r²SCAN+rVV10 predicts that layered hexagonal (held flat) AlN with Ca on 16.7% of the cation sites and Ti on 16.7% of the cation sites (clamped to the wurtzite phase's (0001) plane at -1% biaxial strain, one quasi-random Al32Ca8Ti8N48 cell) (remark: not checked against measurements) has a lattice parameter a of 3.217 angstrom and a unit-cell dimension along the c axis of 4.592 angstrom. PBEsol predicts that GaN, layered hexagonal, buckling suppressed by constraint, cation-site dopants Be (4.17%) and Si (4.17%) (relaxed lattice parameters and positions (zero stress), one Ga₄₄Be₂Si₂N₄₈ SQS, no configurational averaging) (remark: not checked against measurements) has a lattice parameter a of 3.274 angstrom and a unit-cell dimension along the c axis of 4.729 angstrom. r2SCAN predicts that beryllium oxide (P6₃mc) (wurtzite-type crystal structure) has a lattice parameter a of 2.694 angstrom and a length of lattice vector c of 4.376 angstrom. r2SCAN predicts that titanium disilicide (Cmcm) (C49 structure, setting with b the long axis and a < c) has a lattice parameter a of 3.526 angstrom, a lattice constant b of 13.524 angstrom and a length of lattice vector c of 3.565 angstrom. In the lab, TiSi2 (Cmcm) shows a = 3.55, b = 13.49, c = 3.55 Å (film, X-ray diffraction, on the paper's own axes). LDA gives zincblende AlN with 4.17% Nd cation substitution (relaxed lattice parameters and positions (zero stress), one Al₄₆Nd₂N₄₈ SQS, no configurational averaging) (remark: not checked against measurements) a lattice parameter a of 4.385 angstrom. r2SCAN gives wurtzite-type ZnO containing Ga at 12.5% of cation sites and charge-balancing cation vacancies at 6.25% of cation sites (relaxed lattice parameters and positions (zero stress), one Zn₃₉Ga₆O₄₈ SQS, no configurational averaging) a lattice parameter a of 3.239 angstrom and a unit-cell dimension along the c axis of 5.178 angstrom. PBEsol predicts that a SrZrO₃-based perovskite alloy with 1 Zn on the Zr sublattice and 2 La on the Sr sublattice per 8 formula units (most favorable arrangement found, cell and ions relaxed, space group P1, referred to pseudo-cubic axes a ≤ b ≤ c) (remark: not checked against measurements) has a lattice parameter a of 4.070 angstrom, a lattice constant b of 4.080 angstrom, a length of lattice vector c of 4.081 angstrom, a V_f.u. of 67.76 Å³, an average cation–anion–cation bond angle between linked octahedra of 152.8 deg and a maximum deviation from 90° of the angles between lattice vectors of 0.9 deg. r2SCAN predicts that rock salt-type GaN:Zn,Sn (8.33% Zn, 8.33% Sn, relative to all cations) (relaxed lattice parameters and positions (zero stress), one Ga₄₀Zn₄Sn₄N₄₈ SQS, no configurational averaging) (remark: not checked against measurements) has a lattice parameter a of 4.265 angstrom. r²SCAN+rVV10 predicts that a (111)-stacked superlattice of perovskite-structured CaTiO₃ and CaZrO₃ ((m, n) = (3, 1) cation planes, stress σ = 0, SG P21/c, pc axes a ≤ b ≤ c) (remark: not checked against measurements) has a lattice parameter a of 3.851 angstrom, a lattice constant b of 3.863 angstrom, a length of lattice vector c of 3.863 angstrom, a V_f.u. of 57.46 Å³, an average cation–anion–cation bond angle between linked octahedra of 151.6 deg and a maximum deviation from 90° of the angles between lattice vectors of 1.2 deg. r2SCAN predicts that polar o-Hf₀.₅Zr₀.₅O₂ co-doped on the cation sublattice with Sc (9.38%) and V (9.38%) (relaxed lattice parameters and positions (zero stress), one Hf₁₃Zr₁₃Sc₃V₃O₆₄ SQS, no configurational averaging) (remark: not checked against measurements) has a lattice parameter a of 5.299 angstrom, a b of 5.017 angstrom and a unit-cell dimension along the c axis of 5.066 angstrom. PBEsol predicts that a (001)-stacked superlattice of perovskite-structured SrTiO₃ and SrHfO₃ ((1,3) stacking, σ = 0, Pc, pseudocubic setting, a ≤ b) (remark: not checked against measurements) has a lattice parameter a of 4.045 angstrom, a lattice constant b of 4.045 angstrom, a length of lattice vector c of 4.017 angstrom, a V_f.u. of 65.72 Å³, an average cation–anion–cation bond angle between linked octahedra of 158.8 deg and a maximum deviation from 90° of the angles between lattice vectors of 0.1 deg. LDA predicts that AlN, layered hexagonal, buckling suppressed by constraint, cation-site dopants Ca (8.33%) and Ti (8.33%) (epitaxial constraint: wurtzite-phase (0001), biaxial strain -1%, single quasirandom configuration, Al₄₀Ca₄Ti₄N₄₈) (remark: not checked against measurements) has a lattice parameter a of 3.131 angstrom and a unit-cell dimension along the c axis of 4.460 angstrom.